Computed values

With MACE-MPA-0 (machine-learned potential), we obtain for trigonal Co2Pd (space group P-3m1, #164) (biaxial ε∥ = -3%, (0001) plane) a volume of 12.1 Å³/atom. Calculations on α-SnO (biaxial ε∥ = -3%, (001) plane) with DFT (LDA) yield a volume of 16.0 Å³/atom. In experiments on unstrained SnO (P4/nmm), the volume is 18.13 Å³/atom (296 K, diffraction). Calculations on hexagonal Nb4VN5 (space group P-6m2, #187) (biaxial ε∥ = +1%, (0001) plane) with PET-OMat-S (machine-learned potential) yield a volume of 10.8 Å³/atom. Calculations on tetragonal Pb2HfTiO6 (space group P4mm, #99) with DFT-PBEsol yield a volume of 13.3 Å³/atom.